With MACE-MPA-0 (machine-learned potential), we obtain for an atomically thin sheet of GeSe (remark: doubtful: it relaxed to a cell whose proportions differ from the given one's by over 8%; without LO-TO splitting) a highest zone-center phonon frequency of 222 cm⁻¹. Calculations on As<sub>2</sub>Os<sub>2</sub>O<sub>7</sub> (#227) with SevenNet-0 (machine-learned potential) (remark: without LO-TO splitting) yield a highest zone-center phonon frequency of 669 cm⁻¹. With MACE-MPA-0 (machine-learned potential), we obtain for the indium aluminum oxide In<sub>3</sub>AlO<sub>6</sub> (#8) (remark: without LO-TO splitting) a highest zone-center phonon frequency of 669 cm⁻¹. Calculations on the tungsten molybdenum selenide WMoSe<sub>4</sub> (#59) (uniaxial strain ∥ [010]: +0.5%) with GFN1-xTB (tight binding) (remark: without LO-TO splitting) yield a highest zone-center phonon frequency of 305 cm⁻¹. Experiment gives BAs (zinc blende, F-43m) a highest zone-centre phonon of 697.7 cm⁻¹ (single crystal, Raman spectroscopy). Calculations on wurtzite BAs (#186) with DFT-PBEsol (remark: without LO-TO splitting) yield a highest zone-center phonon frequency of 702 cm⁻¹. In the lab, InN (F-43m) shows a highest zone-centre phonon of 457 cm⁻¹ (film, Raman scattering). With RPBE, we obtain for B1 InN (+0.8% biaxial strain parallel to (001)) (remark: without LO-TO splitting) a highest zone-center phonon frequency of 266 cm⁻¹. Calculations on cubic Laves phase SrPd<sub>2</sub> with DFT-PBE (remark: without LO-TO splitting) yield a highest zone-center phonon frequency of 202 cm⁻¹. With AM05, we obtain for KCdSb (P4/nmm) (+1.5% uniaxial strain along [110], other dimensions held) (remark: without LO-TO splitting) a highest zone-center phonon frequency of 140 cm⁻¹. With GFN1-xTB (tight binding), we obtain for fluorite-type CoSi2 (Fm-3m) (+2.4% biaxial strain in the (001) plane, other dimensions held) (remark: without LO-TO splitting) a highest zone-center phonon frequency of 297 cm⁻¹. With MACE-MPA-0 (machine-learned potential), we obtain for the strontium titanium niobium oxide Sr<sub>2</sub>TiNbO<sub>6</sub> (#123) (+1.5% biaxial strain parallel to (001)) (remark: without LO-TO splitting) a highest zone-center phonon frequency of 596 cm⁻¹. Experimentally, unstrained SiO2 (P42/mnm) has a highest zone-centre phonon of 966.2 cm⁻¹ (Raman). Calculations on SiO<sub>2</sub> (#15) (-4.5% strain along the [010] axis, no transverse cell relaxation) with DFT-PBEsol (remark: without LO-TO splitting) yield a highest zone-center phonon frequency of 1224 cm⁻¹. Calculations on InGa<sub>3</sub>SeS<sub>3</sub> (#156) (+0.8% biaxial strain parallel to (0001)) with PBE+D3(BJ) (remark: without LO-TO splitting) yield a highest zone-center phonon frequency of 332 cm⁻¹.